DFT results

MoNbSe8W2 (P-6m2), -4.5% biaxial strain in the (0001) plane by DFT-r2SCAN → electronic density of states near the Fermi level (within about 0.4 eV) 0.245 states/eV per atom
Li2NbSe2 (P-4m2), P-4m2 order with 67% unlike pairs by MS2 → electronic density of states near the Fermi level (within about 0.4 eV) 0.849 states/eV per atom
Ge2Sn (P3m1) by DFT-PBE → electronic density of states near the Fermi level (within about 0.4 eV) 0.146 states/eV per atom
CNZr2 (Pmmn) by DFT-PBE → electronic density of states near the Fermi level (within about 0.4 eV) 0.231 states/eV per atom
Ca3Cd8 (Im-3m) by DFT-PBEsol (remark: doubtful) → electronic density of states near the Fermi level (within about 0.4 eV) 0.464 states/eV per atom
MnO6RbV (Imma), +2.25% biaxial strain in the (100) plane, other dimensions held by DFT (LDA) → electronic density of states near the Fermi level (within about 0.4 eV) 0.440 states/eV per atom, spin polarisation in the vicinity of the Fermi level 72.79 %, maximum site-projected spin moment 0.822 μB, mean biaxial stress (tension positive) 6.858 GPa
Ti4Ir7Co (C2/m), at 2.5 GPa by DFT-PBE → electronic density of states near the Fermi level (within about 0.4 eV) 1.215 states/eV per atom
NbO8Ta2W (C2/m), -1.2% biaxial strain in the (001) plane by AM05 → electronic density of states near the Fermi level (within about 0.4 eV) 0.434 states/eV per atom
MgNi2P (Pnma), +1% uniaxial strain along [001], other dimensions held by DFT-PBE → electronic density of states near the Fermi level (within about 0.4 eV) 0.388 states/eV per atom
MnB2 (P6/mmm), +0.8% biaxial strain in the (0001) plane by DFT-PBE → electronic density of states near the Fermi level (within about 0.4 eV) 0.250 states/eV per atom, maximum site-projected spin moment 2.251 μB [measured: unstrained MnB2 (P6/mmm): ordered moment = 2.6 μB (for Mn, by neutron diffraction)]
Sc3B5N8 (Pmm2), on the lattice of Al3B5N8 by DFT (LDA) → electronic density of states near the Fermi level (within about 0.4 eV) 0.112 states/eV per atom
stannite-type Cu2FeSe4Sn, +1.5% biaxial strain in the (001) plane, other dimensions held by DFT (LDA) → electronic density of states near the Fermi level (within about 0.4 eV) 0.460 states/eV per atom, maximum site-projected spin moment 2.927 μB
C5Ge2Si5 (Cm) by r2SCAN+rVV10 → electronic density of states near the Fermi level (within about 0.4 eV) 0.120 states/eV per atom
Mn3OSn (P-4m2) by PBE+U → electronic density of states near the Fermi level (within about 0.4 eV) 0.212 states/eV per atom, maximum site-projected spin moment 4.304 μB
N3NbZr2 (Fmmm) by DFT-PBE → electronic density of states near the Fermi level (within about 0.4 eV) 0.407 states/eV per atom
Al2FeO4 (Fd-3m), -1% uniaxial strain along [110] by DFT-PBE (remark: doubtful: the average over energy may be far from the value at the Fermi level itself, and can even change the other way) → electronic density of states near the Fermi level (within about 0.4 eV) 0.394 states/eV per atom
Cs4PF (Pmn21) by DFT-PBEsol → electronic density of states near the Fermi level (within about 0.4 eV) 0.314 states/eV per atom
C7Hf6Ta (C2/m) by DFT-PBE → electronic density of states near the Fermi level (within about 0.4 eV) 0.176 states/eV per atom
hexagonal MnPtGa (P63/mmc), spins ferromagnetic by DFT-r2SCAN → electronic density of states near the Fermi level (within about 0.4 eV) 0.315 states/eV per atom, spin polarisation in the vicinity of the Fermi level -5.58 %, maximum site-projected spin moment 4.002 μB
delta-MoN (P63mc), +1.6% biaxial strain in the (0001) plane, other dimensions held by optB86b-vdW → electronic density of states near the Fermi level (within about 0.4 eV) 0.388 states/eV per atom
PdPt (Imma) by DFT-PBE (remark: doubtful) → electronic density of states near the Fermi level (within about 0.4 eV) 1.612 states/eV per atom
Co8Nb2TaTi (R3m), +1.5% biaxial strain in the (0001) plane by DFT-r2SCAN → electronic density of states near the Fermi level (within about 0.4 eV) 1.390 states/eV per atom, ΔE vs. the undeformed cell 7.818 meV atom⁻¹, mean biaxial stress (tension positive) 6.921 GPa
W3VS8 (Imm2), +1% uniaxial strain along [100] by DFT (LDA) → electronic density of states near the Fermi level (within about 0.4 eV) 0.231 states/eV per atom, ΔE vs. the undeformed cell 1.239 meV atom⁻¹, stress along the uniaxial loading direction (positive for tension) 2.357 GPa
N3Ti2Zr (C2/m), -2.4% biaxial strain in the (010) plane by DFT-r2SCAN → electronic density of states near the Fermi level (within about 0.4 eV) 0.366 states/eV per atom, ΔE vs. the undeformed cell 22.11 meV atom⁻¹, mean biaxial stress (tension positive) -14.34 GPa
AlHfN3Zr (P3m1) by r2SCAN+rVV10 → electronic density of states near the Fermi level (within about 0.4 eV) 0.163 states/eV per atom
Nb4Pt3P8 (P-4m2) by DFT-PBEsol → electronic density of states near the Fermi level (within about 0.4 eV) 0.464 states/eV per atom
Ir3La (R-3m), +1.6% biaxial strain in the (0001) plane by DFT-PBE (remark: doubtful: the average over energy may be far from the value at the Fermi level itself, and can even change the other way) → electronic density of states near the Fermi level (within about 0.4 eV) 0.880 states/eV per atom
Hf3Se8Sn (P-3m1), on the lattice of Hf3SnS8 by PBE+D3(BJ) → electronic density of states near the Fermi level (within about 0.4 eV) 0.155 states/eV per atom
ordered Zr0.5Ti0.5N (Cmmm) by r2SCAN+rVV10 → electronic density of states near the Fermi level (within about 0.4 eV) 0.383 states/eV per atom
V2TaNbO8 (C2/m), +3% biaxial strain in the (100) plane by DFT (LDA) → electronic density of states near the Fermi level (within about 0.4 eV) 0.593 states/eV per atom, spin polarisation in the vicinity of the Fermi level 74.11 %, maximum site-projected spin moment 1.538 μB, mean biaxial stress (tension positive) 7.525 GPa
Fe2W (P6_3/mmc) by DFT-PBEsol (remark: doubtful) → electronic density of states near the Fermi level (within about 0.4 eV) 1.168 states/eV per atom, spin polarisation in the vicinity of the Fermi level 6.57 %, maximum site-projected spin moment 1.023 μB
TaWTi2N4 (P3m1), +2.4% uniaxial strain along [0001] by vdW-DF-cx → electronic density of states near the Fermi level (within about 0.4 eV) 0.400 states/eV per atom